How well do first-principles methods describe MgMnGe (P4/nmm)?

Lattice constant c: calculated: DFT (PBEsol) 6.444 Å; DFT (r2SCAN) 6.526 Å; DFT (PBE) 6.511 Å | measured: 6.55 Å (diffraction)
Volume: calculated: DFT (r2SCAN) 17.54 Å³/atom; hybrid DFT (HSE06) 18.84 Å³/atom; MACE-MPA-0 (machine-learned potential) 16.75 Å³/atom; SevenNet-0 (machine-learned potential) 16.23 Å³/atom; rev-vdW-DF2 16.11 Å³/atom; DFT (PBEsol) 15.74 Å³/atom; DFT (PBE) 16.37 Å³/atom; SevenNet-l3i5 (machine-learned potential) 16.34 Å³/atom; PET-OMat-S (machine-learned potential) 16.25 Å³/atom; r2SCAN+rVV10 17.34 Å³/atom | measured: 17.21 Å³/atom (diffraction)
Lattice constant a: calculated: DFT (r2SCAN) 4.02 Å; DFT (PBEsol) 3.828 Å; DFT (PBE) 3.884 Å | measured: 3.963 Å (diffraction); 3.949 Å (powder, neutron diffraction at low temperature)